hexagonal ordered Si0.5Sn0.5 in P-6m2, +1.6% biaxial strain in the (0001) plane; SOGGA11; volume: 27.7 Å³/atom
tetragonal N4Sc2SnZn in I-4; MACE-MPA-0+D3(BJ) (machine-learned potential); volume: 13.9 Å³/atom
Zn2SeTe in R3m, +2% biaxial strain in the (0001) plane; PBEsol; volume: 25.8 Å³/atom
rhombohedral BaCdRu2 in R-3m; r²SCAN; volume: 26.2 Å³/atom
monoclinic AgAl4Au4Sr2Zn in C2/m, at 2 GPa; HSE06; volume: 20.6 Å³/atom
tetragonal ordered PbSe0.25Te0.75 in P4/mmm, +3% biaxial strain in the (110) plane; PBEsol; volume: 34.1 Å³/atom
L12 trititanium aluminide; HISS; volume: 16.4 Å³/atom; vs experiment: Ti3Al (P63/mmc): volume 16.72 Å³/atom (300 K, diffraction)
tetragonal Ge2NbW2Zr in P4mm; HSE06; volume: 16.9 Å³/atom